When Sn<sub>2</sub>Ge<sub>3</sub>Si<sub>7</sub> (Cm) is calculated with r2SCAN meta-GGA, the cell parameter a is 20.96 angstrom, the b is 3.959 angstrom, the c lattice constant is 6.595 angstrom, the D<sub>calc</sub> is 3.956 g cm⁻³, the mean nearest-neighbour (NN) spacing is 2.420 angstrom and the cell angle beta (conventional cell) is 90.13 °.
We ran DFT (PBEsol) on HgPbSTe (R3m) (remark: doubtful: the gap is so narrow that the bands may be crossed or inverted) and found that its calculated direct band gap is 0.382 eV.
When SnGeS<sub>2</sub> (Pmc2<sub>1</sub>) (with the lattice vectors of SnGeSe<sub>2</sub>) is calculated with MS2 (remark: doubtful), the direction-averaged hole mass m<sub>h</sub> (harmonic mean) is 0.771 m_e.
We ran DFT (PBEsol) on Ba2ZrPbO6 (Fm-3m) (-2% biaxial strain in the (111) plane) and found that its strain energy is 10.36 meV per atom and its mean biaxial stress (tension positive) is -5.356 GPa.
When AlGa<sub>7</sub>Au<sub>4</sub> (Amm2) is calculated with DFT (PBEsol), the mean density of states in a window of roughly ±0.4 eV centred on E<sub>F</sub> is 0.284 states/eV per atom.
We ran AM05 on AuInO (Cmme) (remark: doubtful: it relaxed to a cell whose proportions differ from the given one's by over 8%) and found that its mean density of states in a window of roughly ±0.2 eV centred on E<sub>F</sub> is 0.088 states/eV per atom.
We ran DFT (PBEsol) on Sn<sub>2</sub>CdMgO<sub>6</sub> (Pmn2<sub>1</sub>) (biaxial ε<sub>∥</sub> = +0.75%, (001) plane) and found that its cell parameter a is 7.889 angstrom, its b is 5.567 angstrom, its c lattice constant is 5.337 angstrom, its D<sub>calc</sub> is 6.662 g cm⁻³, its mean nearest-neighbour (NN) spacing is 2.089 angstrom and its shortest O nearest-neighbour distance is 2.053 angstrom.
We ran PET-OMat-S (machine-learned potential) on Zn<sub>4</sub>S<sub>3</sub>Se (P3m1) ([11-20] axis strained uniaxially by +1%) and found that its strain energy is 0.559 meV per atom and its applied uniaxial stress (σ > 0 for tension) is 0.838 GPa.
When alpha-quartz silicon(IV) oxide (P3<sub>1</sub>21) is calculated with DFT (PBEsol), the atomic volume is 12.9 A^3/atom. When it is measured, the volume is 12.56 Å³/atom (diffraction).
When InBP<sub>2</sub> (P3m1) is calculated with DFT-LDA, the heat of formation is 0.13 eV/atom.
When HfZr2SnO8 (Pmm2) is calculated with DFT (PBEsol), the heat of formation is -3.09 eV/atom.
When Cu<sub>8</sub>NiPt<sub>3</sub> (Pmmm) ([100] axis strained uniaxially by +0.75%) is calculated with DFT (PBEsol), the mean density of states in a window of roughly ±0.4 eV centred on E<sub>F</sub> is 0.606 states/eV per atom, the strain energy is 0.216 meV per atom and the applied uniaxial stress (σ > 0 for tension) is 0.794 GPa.
When AlGaAs2 (P3m1) (on the lattice of AlGaP2) is calculated with DFT (PBEsol) (remark: doubtful), the static dielectric constant κ is 11.9.
When ZrAl<sub>2</sub>ZnN<sub>4</sub> (Pm) is calculated with HSE06@PBE, the calculated direct band gap is 3.828 eV.
When CrWO<sub>6</sub> (P4/mmm) (biaxial ε<sub>∥</sub> = -1%, (001) plane) is calculated with r2SCAN meta-GGA, the atomic volume is 12.6 A^3/atom.
When Sn<sub>2</sub>GeSiO<sub>8</sub> (Cmm2) ([001] axis strained uniaxially by -4.5%) is calculated with rSCAN, the calculated direct band gap is 2.570 eV.
We ran DFT-LDA on elemental silicon-XII and found that its minimum optical phonon frequency ω<sub>min</sub> at the Γ point (imaginary modes negative) is 131.0 cm⁻¹.
When Ba<sub>2</sub>SbTaO<sub>6</sub> (P4/mmm) is calculated with DFT (PBE), the mean density of states in a window of roughly ±0.2 eV centred on E<sub>F</sub> is 0.112 states/eV per atom.
When Cd2Mg6S5Se3 (P3m1) (+3% biaxial strain in the (0001) plane, other dimensions held) is calculated with PBE0@PBE, the calculated direct band gap is 2.932 eV.
We ran PET-OMat-S (machine-learned potential) on GaIn<sub>5</sub>N<sub>6</sub> (Pm) and found that its heat of formation is -0.03 eV/atom.
When a sheet of HfSnS4 is calculated with optB88-vdW, the electron affinity χ is 6.60 eV.
We ran MACE-MPA-0 (machine-learned potential) on Ti<sub>3</sub>GeO<sub>8</sub> (Cmmm) (biaxial ε<sub>∥</sub> = +2.4%, (010) plane) and found that its atomic volume is 10.9 A^3/atom.
When PdPt<sub>5</sub>Ge<sub>2</sub>Si (Amm2) (+3% uniaxial deformation along [010], cell otherwise fixed) is calculated with r2SCAN meta-GGA, the mean density of states in a window of roughly ±0.2 eV centred on E<sub>F</sub> is 0.217 states/eV per atom, the strain energy is 10.36 meV per atom and the applied uniaxial stress (σ > 0 for tension) is 7.154 GPa.
When NbTaN<sub>2</sub> (C2) (biaxial ε<sub>∥</sub> = -0.5%, (010) plane) is calculated with DFT (PBE), the atomic volume is 11.5 A^3/atom.